First-principles data

RbK3S2 in P-4m2 (on the lattice of CsK3S2) was studied in DD-RSH-CAM, where its theoretical E_gap equals 4.24 eV.
KBa2SbO in P4/mmm was studied in DFT (PBEsol), where its elastic stiffness constant C33 equals 79.02 GPa, its elastic stiffness constant C44 equals 24.97 GPa, its VRH Poisson's ratio equals 0.225, its longitudinal wave speed c_L in a polycrystal equals 3.929 km/s, its polycrystalline transverse sound velocity equals 2.339 km/s and its elastic-constant Debye temperature T_D equals 248.7 K.
Sc4AsS4 in I4/m was studied in HISS+SOC, where its theoretical E_gap equals 0.00 eV.
As measured, Cu3SbS4 (I-42m) has a highest zone-centre phonon of 340 cm⁻¹ (nanostructure, micro-Raman). famatinite Cu3SbS4 in I-42m, No. 121 (biaxially strained by +0.8% in the (100) plane) was studied in r2SCAN meta-GGA (remark: without LO-TO splitting), where its highest phonon wavenumber at q = 0 (without LO–TO splitting) equals 314 cm-1.